First-principles data

Compound; Space group; Case; lab value; Method; Result
LuGaB2O6; R-3; -; -; r²SCAN+rVV10; net magnetization 0.00 Bohr magnetons per atom
wurtz-stannite GaCd2AgS4; -; -; -; G0W0@r²SCAN (with r²SCAN's spin-orbit coupling added); "calculated smallest direct gap from G0W0 with spin-orbit coupling 2.40 eV; calculated direct QP gap minus fundamental QP gap (G_0W_0, SOC included) 0.00 eV"
Al7InScLa7O24; Cm; NSP calculation; -; r²SCANh; calculated Eg 4.77 eV
wurtz-kesterite SnZnLi2S4; -; -; band gap 2.87 eV (powder, diffuse reflectance); hybrid DFT (HSE06); "calculated Eg (direct) 3.36 eV; calculated band gap including spin-orbit coupling 3.35 eV"
ScHo3O6; R-3; -; -; r²SCAN, without spin-orbit coupling, over all directions; conduction-band effective mass 0.55 m₀
Co5Fe4; I4/mmm; (211) surface plane; -; DFT (r2SCAN); E_vac − EF 4.39 eV
V3Ta2Si3; Ibam; (141) surface plane; -; DFT (r2SCAN); surface energy σ 2.58 J/m^2
SrGa2Si2O8; C2/c; -; -; DFT (r2SCAN); enthalpy of formation -2.77 eV/atom